Compound; Space group; System; lab value; Functional; Remark; top zone-centre optical mode [cm⁻¹]
TiSnS4 (titanium tin sulfide); P-3m1, No. 164; +1.6% equibiaxial strain in (0001); -; r2SCAN+rVV10; without LO-TO splitting; 368
cobalt chloride; -; ultrathin sheet; -; DFT-PBEsol; without LO-TO splitting; 265
CaF2-type nickel disilicide; -; -2% axial strain in the [001] direction; -; GFN1-xTB (tight binding); without LO-TO splitting; 218
Ru3Sb (ruthenium antimonide); Pm-3m, No. 221; -; -; DFT-PBE; without LO-TO splitting; 205
CdBe5Se6; P3m1; -; -; DFT-PBEsol; without LO-TO splitting; 563
SiO2; I41/amd; +1.5% biaxial strain in the (100) plane; unstrained SiO2 (P42/mnm): highest zone-centre phonon 966.2 cm⁻¹ (Raman); DFT-PBEsol; without LO-TO splitting; 939
Hg6S3Se2Te; P3m1, No. 156; -; -; Stillinger-Weber (force field); without LO-TO splitting; 338
scandium nitride; P6_3mc, No. 186; at the lattice parameters of GaN; ScN (Fm-3m): highest zone-centre phonon 340.7 cm⁻¹ (film, spectroscopic ellipsometry); DFT-PBEsol; "doubtful; without LO-TO splitting"; 725